DFT results

Q: What does r2SCAN give for tetragonal Cs2HfBr5I (space group I4mm) (+1% [110] uniaxial strain)?
A: The lattice constant a is 7.924 Å, the unit-cell parameter c is 11.09 Å, the mass density is 4.631 g/cm3, the nearest-neighbor distance averaged over all atoms is 2.935 Å, the minimum first-shell coordination distance d_min of Hf is 2.609 Å and the maximum first-shell bond length around hafnium is 2.875 Å.

Q: What does HSE06 give for monoclinic ordered Zn0.25Cd0.75S0.25Se0.5Te0.25 (space group Cm) (+2% [010] uniaxial strain)?
A: The lattice constant a is 14.24 Å, the b is 4.355 Å, the unit-cell parameter c is 7.390 Å, the mass density is 5.320 g/cm3, the nearest-neighbor distance averaged over all atoms is 2.558 Å and the minimum first-shell coordination distance d_min of Te is 2.663 Å.

Q: What does r2SCAN+D3(BJ) give for orthorhombic CN6O (space group Pnma) (at 4 GPa)?
A: The lattice constant a is 5.139 Å, the b is 5.177 Å, the unit-cell parameter c is 13.13 Å, the mass density is 2.130 g/cm3, the nearest-neighbor distance averaged over all atoms is 1.171 Å and the minimum first-shell coordination distance d_min of N is 1.119 Å.
As measured, CN6O (Pnma) has a = 5.431, b = 5.797, c = 13.8 Å (150 K, diffraction, on the paper's own axes).

Task: estimate the r2SCAN result for B2 AlCo (space group Pm-3m) (remark: doubtful).
Answer: lattice constant a 2.823 Å, mass density 6.339 g/cm3, nearest-neighbor distance averaged over all atoms 2.445 Å and mean nearest-neighbour (NN) distance of aluminum for a coordination number of 8 2.445 Å
Measurements on AlCo (Pm-3m) find a = 2.86 Å and a density of 6.1 g/cm³.

Q: What does HSE06 give for chalcopyrite ZnSnN2 (at 2.5 GPa)?
A: The lattice constant a is 4.721 Å, the unit-cell parameter c is 9.517 Å, the mass density is 6.641 g/cm3, the nearest-neighbor distance averaged over all atoms is 2.049 Å, the minimum first-shell coordination distance d_min of Sn is 2.051 Å and the maximum first-shell bond length around tin is 2.051 Å.

Task: estimate the r2SCAN result for L10 TiAl.
Answer: lattice constant a 2.815 Å, unit-cell parameter c 4.054 Å, mass density 3.870 g/cm3, nearest-neighbor distance averaged over all atoms 2.815 Å, minimum first-shell coordination distance d_min of Al 2.815 Å and maximum first-shell bond length around aluminum 2.841 Å
Experiment gives TiAl (tetragonal P4/mmm) a = 2.831, c = 4.067 Å (phase in multiphase Ta-doped Ti-Al alloy, XRD Rietveld refinement). Experiment gives TiAl (γ, P4/mmm) a density of 3.83 g/cm³.

Task: estimate the r2SCAN result for tetragonal CaNb2Ir2 (space group I4/mmm).
Answer: lattice constant a 4.459 Å, unit-cell parameter c 10.36 Å, mass density 9.842 g/cm3 and nearest-neighbor distance averaged over all atoms 2.744 Å

Q: What does r2SCAN give for tetragonal Ti2Ru3Ga (space group P4/mmm)?
A: The lattice constant a is 3.060 Å, the unit-cell parameter c is 9.028 Å, the mass density is 9.205 g/cm3 and the nearest-neighbor distance averaged over all atoms is 2.625 Å.

Q: What does HSE06 give for CdZn4SSe4 (space group I-4m2)?
A: The lattice constant a is 4.042 Å, the unit-cell parameter c is 28.82 Å, the mass density is 5.090 g/cm3 and the nearest-neighbor distance averaged over all atoms is 2.460 Å.

Q: What does HSE06 give for monoclinic Cd4Zn2Se3STe2 (space group C2)?
A: The lattice constant a is 6.086 Å, the b is 18.35 Å, the unit-cell parameter c is 6.086 Å, the mass density is 5.399 g/cm3, the nearest-neighbor distance averaged over all atoms is 2.571 Å and the angle between the a and c axes of the conventional cell is 90.62 °.

Q: What does PBEsol give for CsC2O2 (space group C2/m)?
A: The lattice constant a is 11.18 Å, the b is 6.990 Å, the unit-cell parameter c is 4.783 Å, the mass density is 3.356 g/cm3, the nearest-neighbor distance averaged over all atoms is 1.608 Å and the angle between the a and c axes of the conventional cell is 90.69 °.
Measurements on CsC2O2 (C2/m) find a = 11.177, b = 7.045, c = 4.742 Å (295 K, X-ray powder diffraction, on the paper's own axes).

Task: estimate the r2SCAN result for ZrNi2Si2 (space group I4/mmm) (+2.4% biaxial strain in the (001) plane).
Answer: lattice constant a 3.841 Å, unit-cell parameter c 9.410 Å, mass density 6.336 g/cm3, nearest-neighbor distance averaged over all atoms 2.397 Å, minimum first-shell coordination distance d_min of Zr 2.955 Å and maximum first-shell bond length around zirconium 3.037 Å
Measurements on unstrained ZrNi2Si2 (I4/mmm) find a = 3.75, c = 9.68 Å (diffraction).

Task: estimate the r2SCAN result for Na4AuBr2Cl (space group P2/m).
Answer: lattice constant a 7.192 Å, b 4.128 Å, unit-cell parameter c 7.258 Å, mass density 3.954 g/cm3, nearest-neighbor distance averaged over all atoms 2.912 Å and angle between the a and c axes of the conventional cell 109.3 °

Task: estimate the HSE06 result for monoclinic InAl3Ga3P4Sb3 (space group Cm) ((001) in-plane biaxial strain of -1.5%).
Answer: lattice constant a 13.48 Å, b 4.038 Å, unit-cell parameter c 12.42 Å, mass density 4.414 g/cm3, nearest-neighbor distance averaged over all atoms 2.433 Å and minimum first-shell coordination distance d_min of Ga 2.358 Å

Task: estimate the rVV10 result for triclinic InTeI (space group P-1).
Answer: lattice constant a 4.481 Å, b 7.467 Å, unit-cell parameter c 8.110 Å, mass density 5.192 g/cm3, nearest-neighbor distance averaged over all atoms 2.808 Å and mean nearest-neighbour (NN) distance of indium for a coordination number of 4 2.868 Å
Measurements on InTeI (monoclinic, P21/c) find a density of 5.07 g/cm³ (experimental density, not X-ray).

Task: estimate the r2SCAN result for trigonal ordered Cd0.5Hg0.5Se0.25Te0.75 (space group P3m1).
Answer: lattice constant a 4.573 Å, unit-cell parameter c 14.98 Å, mass density 6.660 g/cm3 and nearest-neighbor distance averaged over all atoms 2.778 Å

Task: estimate the HSE06 result for tetragonal ordered Ge0.2Si0.8 (space group I-4m2) (at 1.5 GPa).
Answer: lattice constant a 3.860 Å, unit-cell parameter c 27.23 Å, mass density 3.028 g/cm3, nearest-neighbor distance averaged over all atoms 2.355 Å, minimum first-shell coordination distance d_min of Si 2.348 Å and maximum first-shell bond length around silicon 2.381 Å

Task: estimate the HSE06 result for trigonal MgAs2O6 (space group P-31m).
Answer: lattice constant a 4.758 Å, unit-cell parameter c 4.559 Å, mass density 5.019 g/cm3, nearest-neighbor distance averaged over all atoms 1.857 Å, minimum first-shell coordination distance d_min of O 1.821 Å and maximum first-shell bond length around oxygen 1.821 Å

Task: estimate the r2SCAN result for rhombohedral In5Ga2P5As2 (space group R3m) (at 3 GPa).
Answer: lattice constant a 4.070 Å, unit-cell parameter c 70.07 Å, mass density 5.045 g/cm3 and nearest-neighbor distance averaged over all atoms 2.454 Å

Q: What does HSE06 give for In4AlP5 (space group R3m)?
A: The lattice constant a is 4.111 Å, the unit-cell parameter c is 50.41 Å, the mass density is 4.328 g/cm3 and the nearest-neighbor distance averaged over all atoms is 2.493 Å.

Q: What does rVV10 give for CaO4 (space group P2/m)?
A: The lattice constant a is 3.253 Å, the b is 3.246 Å, the mass density is 2.693 g/cm3, the nearest-neighbor distance averaged over all atoms is 1.588 Å and the angle between the a and c axes of the conventional cell is 96.58 °.

Task: estimate the r2SCAN result for monoclinic Cd3Zn3S2Se4 (space group Cm).
Answer: lattice constant a 15.22 Å, b 4.098 Å, unit-cell parameter c 9.800 Å, mass density 5.147 g/cm3, nearest-neighbor distance averaged over all atoms 2.440 Å and angle between the a and c axes of the conventional cell 105.4 °

Q: What does PBEsol give for SrOs2O6 (space group P-31m)?
A: The lattice constant a is 5.296 Å, the unit-cell parameter c is 5.092 Å, the mass density is 7.572 g/cm3 and the nearest-neighbor distance averaged over all atoms is 2.008 Å.

Q: What does r2SCAN+rVV10 give for Ge2SSe2Te (space group P3m1)?
A: The lattice constant a is 3.574 Å, the unit-cell parameter c is 12.62 Å, the mass density is 5.506 g/cm3 and the nearest-neighbor distance averaged over all atoms is 2.566 Å.

Task: estimate the PBEsol result for antiperovskite Ca3NBi (space group Pm-3m) (at 0.5 GPa).
Answer: lattice constant a 4.830 Å, mass density 5.059 g/cm3, nearest-neighbor distance averaged over all atoms 2.615 Å, minimum first-shell coordination distance d_min of N 2.415 Å, maximum first-shell bond length around nitrogen 2.415 Å and ΔV/V_0 -0.827 %
Measurements on Ca3NBi (Pm-3m) at ambient pressure find a = 4.888 Å (powder X-ray diffraction).

Task: estimate the r2SCAN result for orthorhombic K2PtSe2 (space group Immm).
Answer: lattice constant a 3.763 Å, b 7.405 Å, unit-cell parameter c 9.713 Å, mass density 5.291 g/cm3, nearest-neighbor distance averaged over all atoms 2.833 Å and minimum first-shell coordination distance d_min of K 3.345 Å

Q: What does r2SCAN give for LaYTa2O8 (space group P2) (-1.2% biaxial strain in the (001) plane)?
A: The lattice constant a is 5.150 Å, the b is 5.536 Å, the unit-cell parameter c is 5.447 Å, the mass density is 7.723 g/cm3, the nearest-neighbor distance averaged over all atoms is 1.985 Å and the minimum first-shell coordination distance d_min of Ta is 1.858 Å.

Task: estimate the r2SCAN result for trigonal Mn6N (space group P-31m) ((0001) in-plane biaxial strain of -0.8%).
Answer: lattice constant a 4.381 Å, unit-cell parameter c 4.091 Å, mass density 8.392 g/cm3, nearest-neighbor distance averaged over all atoms 1.851 Å, minimum first-shell coordination distance d_min of N 1.851 Å and maximum first-shell bond length around nitrogen 1.851 Å

Q: What does PBEsol give for orthorhombic Hf2N2S (space group Immm)?
A: The lattice constant a is 3.491 Å, the b is 4.123 Å, the unit-cell parameter c is 11.37 Å, the mass density is 8.459 g/cm3, the nearest-neighbor distance averaged over all atoms is 2.221 Å and the minimum first-shell coordination distance d_min of Hf is 2.117 Å.

Q: What does r2SCAN give for PdCoO2 delafossite (+1.5% [1-100] uniaxial strain)?
A: The lattice constant a is 2.854 Å, the unit-cell parameter c is 17.71 Å, the mass density is 7.949 g/cm3, the nearest-neighbor distance averaged over all atoms is 1.920 Å, the minimum first-shell coordination distance d_min of Pd is 1.999 Å and the maximum first-shell bond length around palladium is 1.999 Å.
When unstrained PdCoO2 (delafossite 3R, R-3m) is measured, a = 2.831, c = 17.746 Å (hexagonal setting, powder X-ray diffraction).

Task: estimate the r2SCAN+D3(BJ) result for trigonal HfSnS4 (space group P3m1).
Answer: lattice constant a 3.639 Å, unit-cell parameter c 11.89 Å, mass density 5.182 g/cm3, nearest-neighbor distance averaged over all atoms 2.551 Å, minimum first-shell coordination distance d_min of S 2.538 Å and maximum first-shell bond length around sulfur 2.564 Å

Task: estimate the HSE06 result for monoclinic CaFeOS (space group P21).
Answer: lattice constant a 3.773 Å, b 5.765 Å, unit-cell parameter c 6.838 Å, mass density 3.344 g/cm3, nearest-neighbor distance averaged over all atoms 2.145 Å and angle between the a and c axes of the conventional cell 106.0 °